Calculated properties

r2SCAN gives Hf2AlSi2 [Immm] a density of states within about 0.2 eV of the Fermi energy of 0.387 states/eV per atom.
r²SCAN+rVV10 predicts that WCo [P4/mmm] has a density of states within about 0.2 eV of the Fermi energy of 0.501 states/eV per atom, a mean Fermi velocity ⟨vF⟩ of 6.100 10⁵ m/s, a ħω_p (directional average) of 6.651 eV, a basal-plane Drude plasma energy ħω_p of 7.121 eV, a Drude plasma energy ħω_p along the c axis of 5.593 eV and a ⟨ρλ⟩ (orientational average) of 7.753 10⁻¹⁶ Ω m².
r²SCAN+rVV10+SOC predicts that Sc4AsSb2Bi [P2/m] (biaxial ε∥ = -1.2%, (001) plane) has a density of states within about 0.2 eV of the Fermi energy of 0.161 states/eV per atom.
BLYP gives Ba3MgO [Pm-3m] a density of states within about 0.2 eV of the Fermi energy of 0.943 states/eV per atom.
r²SCAN+SOC gives ScHfB4 [Immm] a density of states within about 0.2 eV of the Fermi energy of 0.184 states/eV per atom.
r²SCAN+rVV10 predicts that TiZrCrMo3 [R3m] (remark: doubtful: the average over energy may be far from the value at the Fermi level itself, and can even change the other way) has a density of states within about 0.2 eV of the Fermi energy of 0.550 states/eV per atom.
HSE06 gives MgY2Ag [Fm-3m] a density of states within about 0.2 eV of the Fermi energy of 0.747 states/eV per atom, a mean Fermi velocity ⟨vF⟩ of 4.395 10⁵ m/s, an arithmetic mean of the Voigt and Reuss shear moduli of 25.53 GPa, an E_Hill of 65.84 GPa, an elastic stiffness c11 of 73.12 GPa and an elastic stiffness c12 of 41.67 GPa.
mBEEF predicts that SrRuO3 [I4/mcm] (+2% uniaxial strain along [001]) has a density of states within about 0.2 eV of the Fermi energy of 0.245 states/eV per atom, an electron spin polarization in an energy window around EF of -95.55 %, a largest on-site spin moment of 1.408 μB, a total energy per atom referenced to zero strain of 3.093 meV atom⁻¹ and a tension-positive uniaxial stress of 4.190 GPa. As measured, unstrained SrRuO3 (Pnma) has an ordered moment of 1.4 μB (for Ru, neutron powder diffraction).